DFT results

crystal, symmetry, case, theory, mean atomic volume [Å³/atom], measured
Na2PdTe2, "C2/m, monoclinic", -, r2SCAN+rVV10, 27.4, -
NiPdO2, P63/mmc, -, r2SCAN, 10.7, -
LuCo2Ge2, "I4/mmm, tetragonal", -, PBE, 15.4, -
Rb2CuFeCl6, "I4/mmm, tetragonal", -, r2SCAN+U+rVV10, 23.9, -
Rh2MoO6, "P2, monoclinic", -, r2SCAN, 10.5, Rh2MoO6 (P42/mnm): volume = 10.68 Å³/atom (diffraction)
Ba4FeTaO8, "Cmmm, orthorhombic", -, r2SCAN+U, 15.8, -
CaCo2Ni3P3, "Cmcm, orthorhombic", without spin polarization, r2SCAN, 12.8, -
MgS2, "Pa-3, cubic", -, r2SCAN, 19.0, -
AuInTe2, "Ibam, orthorhombic", -, r2SCAN+rVV10, 31.4, -
MnMo2O4, "R-3m, rhombohedral", -, r2SCAN+U, 12.5, -
RbMnS2, "C2/c, monoclinic", -, r2SCAN, 28.6, -
Zn2SiTe4, I-4, -, HSEsol, 28.6, -
K2V4O9, "P-1, triclinic", -, r2SCAN+U, 16.2, -
MgCr2HfN4, "P2/m, monoclinic", -, HSE06, 9.8, -
SO2Cl2 (sulfuryl dichloride), "Fdd2, orthorhombic", -, r2SCAN+rVV10, 20.7, -
CsScSe2, "R-3m, rhombohedral", -, r2SCAN+rVV10, 28.7, -
Cr2RhPt5, "I4/mmm, tetragonal", -, PBE, 14.8, -
LaZn2, Imma, -, PBE, 22.6, volume = 23.00 Å³/atom (diffraction)
Na4FeO2F3, "R-3m, rhombohedral", -, r2SCAN+U, 11.3, -
KNaCoO3, "P21, monoclinic", -, r2SCAN+U, 16.0, -
ScMoI2Br4, Pmma, -, r2SCAN+rVV10, 32.8, -
Li6Co3I14, "P-1, triclinic", -, r2SCAN+rVV10, 29.3, -
CsCoMnF6, "C2/m, monoclinic", -, r2SCAN+U, 15.8, -
CdGaSiN3, "Cc, monoclinic", -, HSEsol, 11.4, -
Lu2GaAlO6, "P21/c, monoclinic", -, HSE06, 10.3, -
Cs2PdBr6 (cesium palladium(IV) bromide), "Fm-3m, cubic", -, PBE, 37.2, -
Zn2CoMnO4, Pc, -, r2SCAN+U+rVV10, 12.1, -
Zn2SiSe4, "I-42m, tetragonal", -, HSE06, 24.4, -
NaV2F6, "C2/m, monoclinic", -, PBE+U, 13.7, -
CuRhO(AsO4), "C2/c, monoclinic", -, r2SCAN, 11.4, -
Ag3PO4 (trisilver phosphate), "Cmc21, orthorhombic", -, LDA, 13.2, Ag3PO4 (P-43n): volume = 13.68 Å³/atom (diffraction)
beryl (Be3Al2Si6O18), -, -, r2SCAN, 11.7, volume = 11.63 Å³/atom (diffraction)